## YbNi2Si2 (I4/mmm)
DFT (r2SCAN) results
remark: doubtful: two programs disagree under PBEsol
cell parameter a: 3.917 Å
c-axis length: 9.557 Å
distance from ytterbium to the closest atom in its first coordination shell: 3.027 Å

## HfRuPdGa (I-4m2)
rSCAN results
D(E) averaged from about 0.2 eV below to about 0.2 eV above E_F: 0.256 states/eV per atom
average Fermi velocity: 7.192 10⁵ m/s

## TiPtAl (P63/mmc), -1.2% [11-20] uniaxial strain
PET-MAD-S 1.6 (machine-learned potential) results
atomic volume: 15.2 Å³/atom

## K3AuI2 (I4/mmm)
r2SCAN+D3(BJ) results
wavenumber of the lowest-lying optical phonon at the Brillouin zone centre (negative if imaginary): 20.04 1/cm
direction-averaged optical dielectric constant: 3.107
static refractive index n(0) averaged over directions: 1.763
n_e − n_o: -0.011

## Na2CuSbS4 (I-42m)
hybrid DFT (HSE06) results
remark: without LO-TO splitting
highest-frequency Γ mode without LO–TO splitting: 368 1/cm

## CsRb2As (Fm-3m)
MS2 results
E_form: -0.26 eV atom⁻¹

## Sc2SeTe2 (R-3m), shear strain of +1.5% between the [1-100] and [11-20] directions
r2SCAN+rVV10 results
E(ε) − E(0): 0.653 meV/atom
tangential stress: 0.508 GPa

## Mg3BN3 (P4/mmm), started as Pmmm
AM05 results
atomic volume: 10.7 Å³/atom
experiment: Mg3BN3 (P63/mmc): volume = 12.46 Å³/atom (diffraction)

## HfLi3CuZn (R3m)
DFT-PBEsol results
remark: without LO-TO splitting
highest-frequency Γ mode without LO–TO splitting: 643 1/cm

## Cu2CdSiS4 (I-42m)
DFT (r2SCAN) results
E_form: -0.66 eV atom⁻¹

## SiGe4 (R3m)
PET-OMat-S (machine-learned potential) results
atomic volume: 23.1 Å³/atom

## Ca6SeTe5 (C2/m)
PET-OMAD-S (machine-learned potential) results
Voigt–Reuss–Hill shear modulus: 25.67 GPa
Hill Young's modulus E_H: 63.61 GPa
ν (Hill average): 0.239
longitudinal wave velocity of the polycrystalline aggregate: 4.124 km s⁻¹
speed of sound (shear waves, polycrystal): 2.416 km s⁻¹
Debye temperature (elastic): 256.3 K

## NaZnSeH (R-3m), -1.5% biaxial strain in the (11-20) plane
DFT-PBEsol results
ε_s: 10.0

## B2 RhAl (Pm-3m), biaxially strained by -2% in the (110) plane
DFT (r2SCAN) results
remark: without LO-TO splitting
highest-frequency Γ mode without LO–TO splitting: 332 1/cm

## Ba3Ga3Ge2SbO14 (P321)
DFT (r2SCAN) results
remark: doubtful
harmonic mean of the directional hole effective masses: 5.963 m_0

## La3As2Te (Immm)
DFT-PBEsol results
remark: without LO-TO splitting
highest-frequency Γ mode without LO–TO splitting: 176 1/cm